Computed values

AgAlSTe (I212121)
functional: DFT-r2SCAN
unit-cell parameter a: 5.895 Å
b: 6.285 Å
c-axis lattice parameter: 11.07 Å
density: 4.769 g cm⁻³
mean nearest-neighbour distance: 2.451 Å
average distance from Ag to its 4 nearest neighbors: 2.716 Å

Ba2 Ga3 Si1 (No. 187)
functional: DFT-r2SCAN
unit-cell parameter a: 4.328 Å
c-axis lattice parameter: 10.30 Å
density: 5.090 g cm⁻³
mean nearest-neighbour distance: 2.859 Å

Ca1 O4 W1 (No. 13), ε_biax = +1.6% in the (100) plane
functional: DFT-r2SCAN
unit-cell parameter a: 5.098 Å
b: 5.806 Å
c-axis lattice parameter: 5.272 Å
density: 6.143 g cm⁻³
mean nearest-neighbour distance: 1.909 Å
minimum first-shell distance around O: 1.779 Å
measured: unstrained Ca1 O4 W1 (scheelite, I41/a): density 6.12 g/cm³ (X-ray density)

Li2InGaSe4 (I-4), at 3 GPa
functional: DFT-r2SCAN
unit-cell parameter a: 5.768 Å
c-axis lattice parameter: 11.13 Å
density: 4.613 g cm⁻³
mean nearest-neighbour distance: 2.429 Å
minimum first-shell distance around In: 2.567 Å
maximum distance from In to its first-shell neighbors: 2.567 Å

cubic ZrAl3, pressurized to 6 GPa
functional: DFT-r2SCAN
unit-cell parameter a: 4.019 Å
density: 4.404 g cm⁻³
mean nearest-neighbour distance: 2.842 Å
minimum first-shell distance around Zr: 2.842 Å
maximum distance from Zr to its first-shell neighbors: 2.842 Å
dilatation ΔV/V: -4.780 %
measured: ZrAl3 (L1_2, Pm-3m) at ambient pressure: a = 4.05 Å (precipitate in Al-Li alloys); ZrAl3 (tetragonal, I4/mmm) at ambient pressure: density 4.1 g/cm³

ordered In0.75Al0.25As (No. 121)
functional: DFT-r2SCAN
unit-cell parameter a: 5.997 Å
c-axis lattice parameter: 11.98 Å
density: 5.175 g cm⁻³
mean nearest-neighbour distance: 2.533 Å

Ir1 La1 N1 Si1 (No. 129)
functional: DFT-r2SCAN
unit-cell parameter a: 4.019 Å
c-axis lattice parameter: 8.213 Å
density: 9.345 g cm⁻³
mean nearest-neighbour distance: 2.073 Å

C2 Hf1 Si1 (No. 186), pressurized to 5 GPa
functional: DFT-r2SCAN
unit-cell parameter a: 3.329 Å
c-axis lattice parameter: 10.63 Å
density: 7.503 g cm⁻³
mean nearest-neighbour distance: 1.930 Å
minimum first-shell distance around Hf: 2.063 Å
maximum distance from Hf to its first-shell neighbors: 2.214 Å

Bi1 In1 S2 (No. 12), pressurized to 4 GPa
functional: DFT-PBEsol
unit-cell parameter a: 16.63 Å
b: 3.651 Å
c-axis lattice parameter: 6.231 Å
density: 6.818 g cm⁻³
mean nearest-neighbour distance: 2.589 Å
minimum first-shell distance around S: 2.552 Å

Mg3MoP4 (Pmn21), +0.5% uniaxial strain along [100]
functional: DFT-HSE06
unit-cell parameter a: 8.176 Å
b: 7.058 Å
c-axis lattice parameter: 6.546 Å
density: 2.574 g cm⁻³
mean nearest-neighbour distance: 2.372 Å
minimum first-shell distance around Mg: 2.536 Å

tetragonal ZrO2, ε_[001] = -1%, uniaxial
functional: DFT-r2SCAN
unit-cell parameter a: 3.605 Å
c-axis lattice parameter: 5.176 Å
density: 6.083 g cm⁻³
mean nearest-neighbour distance: 2.078 Å
minimum first-shell distance around O: 2.078 Å
maximum distance from O to its first-shell neighbors: 2.078 Å
measured: unstrained ZrO2 (tetragonal, P42/nmc): a = 5.11 Å (face-centred fluorite-type cell), density 6.1 g/cm³ (theoretical density)

Cu2 O2 Pb1 (No. 15)
functional: DFT-r2SCAN
unit-cell parameter a: 8.123 Å
b: 8.350 Å
c-axis lattice parameter: 6.010 Å
density: 8.092 g cm⁻³
mean nearest-neighbour distance: 1.929 Å
conventional-cell β: 132.5 deg
measured: a = 8.223, b = 8.289, c = 6.015 Å (diffraction, on the paper's own axes)

Bi1 O4 P1 (No. 63)
functional: DFT-HSE06
unit-cell parameter a: 6.999 Å
b: 6.448 Å
c-axis lattice parameter: 7.246 Å
density: 6.174 g cm⁻³
mean nearest-neighbour distance: 1.671 Å
measured: Bi1 O4 P1 (P21/m): density 6.323 g/cm³

3R-MoTe2 (No. 160), pressurized to 3 GPa
functional: r2SCAN+rVV10
unit-cell parameter a: 3.510 Å
c-axis lattice parameter: 20.45 Å
density: 8.020 g cm⁻³
mean nearest-neighbour distance: 2.708 Å
minimum first-shell distance around Te: 2.707 Å
maximum distance from Te to its first-shell neighbors: 2.710 Å
measured: MoTe2 (hexagonal, P63/mmc) at ambient pressure: density 7.7 g/cm³ (298 K)

Ag1 Cs1 Hg1 Se2 (No. 119)
functional: DFT-HSE06
unit-cell parameter a: 4.470 Å
c-axis lattice parameter: 14.94 Å
density: 6.667 g cm⁻³
mean nearest-neighbour distance: 2.971 Å
average distance from Hg to its 8 nearest neighbors: 2.962 Å

Bi6 Ga5 In1 (No. 156), ε_biax = -2% in the (0001) plane
functional: DFT-r2SCAN
unit-cell parameter a: 4.460 Å
c-axis lattice parameter: 22.48 Å
density: 7.363 g cm⁻³
mean nearest-neighbour distance: 2.746 Å
minimum first-shell distance around Bi: 2.737 Å
maximum distance from Bi to its first-shell neighbors: 2.907 Å

Al2 Ba1 S4 (No. 97)
functional: DFT-HSE06
unit-cell parameter a: 7.821 Å
c-axis lattice parameter: 5.900 Å
density: 2.941 g cm⁻³
mean nearest-neighbour distance: 2.408 Å

stannite Cu2ZnGeTe4
functional: DFT-r2SCAN
unit-cell parameter a: 6.026 Å
c-axis lattice parameter: 11.99 Å
density: 5.918 g cm⁻³
mean nearest-neighbour distance: 2.580 Å
measured: a = 5.999 Å (reported as stannite, Cu/Zn disorder likely, X-ray diffraction), density 6.067 g/cm³ (stannite, 300 K, X-ray)

Cd1 Cl2 O2 Sn2 (No. 12)
functional: r2SCAN+rVV10
unit-cell parameter a: 12.52 Å
b: 3.641 Å
c-axis lattice parameter: 8.001 Å
density: 5.100 g cm⁻³
mean nearest-neighbour distance: 2.313 Å
conventional-cell β: 126.1 deg

Ba2HfZrN4 (I-4)
functional: DFT-r2SCAN
unit-cell parameter a: 5.980 Å
c-axis lattice parameter: 8.630 Å
density: 6.461 g cm⁻³
mean nearest-neighbour distance: 2.235 Å

Ir3 Mg1 Nb2 (No. 123)
functional: DFT-r2SCAN
unit-cell parameter a: 2.952 Å
c-axis lattice parameter: 10.77 Å
density: 13.92 g cm⁻³
mean nearest-neighbour distance: 2.728 Å

ordered ZrS1.5Te0.5 (No. 156)
functional: r2SCAN+rVV10
unit-cell parameter a: 3.744 Å
c-axis lattice parameter: 12.26 Å
density: 4.532 g cm⁻³
mean nearest-neighbour distance: 2.621 Å
minimum first-shell distance around S: 2.538 Å
maximum distance from S to its first-shell neighbors: 2.584 Å

Ge1 N1 Ti2 (No. 166)
functional: DFT-r2SCAN
unit-cell parameter a: 3.032 Å
c-axis lattice parameter: 19.52 Å
density: 5.846 g cm⁻³
mean nearest-neighbour distance: 2.250 Å

Mo1 S4 Zr1 (No. 6), ε_biax = +1.5% in the (001) plane
functional: r2SCAN+D3(BJ)
unit-cell parameter a: 5.997 Å
b: 3.388 Å
c-axis lattice parameter: 6.265 Å
density: 4.330 g cm⁻³
mean nearest-neighbour distance: 2.458 Å
minimum first-shell distance around Mo: 2.435 Å